Computed values

1. α-Fe2O3 [R-3c]: r2SCAN volume 10.3 Å³ per atom; vs lab value: volume = 10.04 Å³/atom (diffraction)